Simulation summary

formula  space group  system  functional  result  expt.
Mg19Sb13  #10  -  r²SCAN+rVV10  theoretical band gap 0.9 eV  -
BaZn3O4  P2/c  -  r²SCAN+rVV10  enthalpy of formation -1.9 eV per atom  -
Ti4W6O25  #82  -  r²SCAN+U  enthalpy of formation -2.5 eV per atom  -
palladium monoselenide  #84  -  DFT-HSE06  cell volume per atom 20 Å3/atom  PdSe (P42/mbc): volume = 19.50 Å³/atom (153 K, diffraction)
SnGe3Si  Cm  -  r²SCANh  magnetization M 0.0 μ_B/atom  -
Cs8As2Se9  #2  -  HSE06+D3  enthalpy of formation -1.0 eV per atom  -
K3Er2RhS6  #12  -  DFT-r2SCAN  modulus of rigidity (G) 29 GPa; E-modulus 74 GPa  -
HgCdTe2  #121  -  DFT-HSE06  theoretical band gap 1.7 eV  -
Ta9Nb3In5C8  #25  -  DFT-PBEsol  ρ 12.05 g cm⁻³; E_compound − E_competing phases 9 meV per atom; density of states at the Fermi level 0.30 per eV per atom  -
ErScNi  Pm  -  DFT-r2SCAN  enthalpy of formation -0.3 eV per atom  -
Nd5NSe4  #12  (1 0 -1) facet  DFT-r2SCAN  surface energy per unit area 0.6 J/m²  -
CuNbO3  #12  (1 1 0) facet  DFT-r2SCAN  valence band maximum below the vacuum level 6.4 eV  -
Si2O  #166  -  DFT-r2SCAN  bulk modulus 95 GPa  -
Re2O7  P21/m  (101) surface  DFT-r2SCAN  valence band maximum below the vacuum level 9.0 eV  -
MgCu3  #221  (1 1 1) facet  DFT-r2SCAN  Ead (intact CO2, r2SCAN) -0.83 eV  -
SrGa2O4  P21  -  DD-r²SCANH with spin-orbit coupling  theoretical band gap 6.5 eV  SrGa2O4 (phase not stated): optical gap = 4.7 eV (optical absorption)
ReI3  C2/m  (11-1) surface  the study of adsorption in HSE06 (starting from r²SCAN+rVV10's structures)  adsorption energy E_ads of CO calculated with the HSE06 hybrid functional -0.42 eV  -
SnGe4Si11  F-43m  -  r²SCAN+rVV10  enthalpy of formation 0.1 eV per atom  -
Mg5InGa6Al3Te20  #5  -  DFT-HSE06  theoretical minimum vertical gap between the valence and conduction bands 2.44 eV; theoretical electronic band gap Eg with SOC included 2.08 eV  -
Rh4Zr3Te4  #121  -  DFT-r2SCAN  bulk modulus 116 GPa  -
Mg2Sn5Te8  #164  -  DFT-r2SCAN  cell volume per atom 33 Å3/atom  -
GeIr4Te7  #146  -  DFT-r2SCAN  enthalpy of formation -0.3 eV per atom  -
KHg2InS4  #23  -  DFT-r2SCAN  enthalpy of formation -0.7 eV per atom  -
Th7Ge2S6  #225  -  DFT-r2SCAN  cell volume per atom 26 Å3/atom  -